DFT results

With HSE06 hybrid DFT, we obtain for PbTaO3 (Pm-3m, cubic) a lowest optical phonon at the zone centre (negative if imaginary) of 52.30 cm⁻¹.
Calculations on CaMg2PAs (P3m1, trigonal) with DFT (PBEsol) yield a long-wavelength refractive index (mean over directions) of 2.940.
Calculations on L12 Pt3Sn (Pm-3m, cubic) (+0.5% biaxial strain in the (111) plane) with r2SCAN meta-GGA yield a lattice constant a of 4.032 Å, a density of 17.84 g/cm³, a mean distance to the nearest neighbour of 2.841 Å, a shortest distance from Pt to its first shell of neighbours of 2.841 Å, a longest distance from Pt to its first shell of neighbours of 2.860 Å and a strain normal to the (111) plane of -0.510 %. In the lab, unstrained Pt3Sn (ordered Cu3Au type, Pm-3m) shows a = 3.993 Å.
Calculations on Si3CSn2 (Imm2, orthorhombic) (+0.75% biaxial strain in the (100) plane) with r2SCAN meta-GGA yield a volume of 20.8 Å³/atom.
With DFT (PBEsol), we obtain for Co6ZnGaPb4 (P6/mmm, hexagonal) a formation energy of 0.27 eV/atom.
Calculations on silver aluminum diselenide (AgAlSe2) (P42/m, tetragonal) with DFT (PBEsol) yield a volume of 28.1 Å³/atom. In the lab, AgAlSe2 (I-42d) shows a volume of 23.83 Å³/atom (diffraction).
With r2SCAN meta-GGA, we obtain for LiCuGa2Se4 (I-4, tetragonal) (+1.5% uniaxial strain along [110], other dimensions held) (remark: doubtful) a static dielectric constant of 9.7.
With vdW-DF-cx, we obtain for YPd (Cmcm, orthorhombic) a density of states within about 0.2 eV of the Fermi level of 0.662 states/eV per atom and a mean Fermi velocity of 4.717 10⁵ m/s.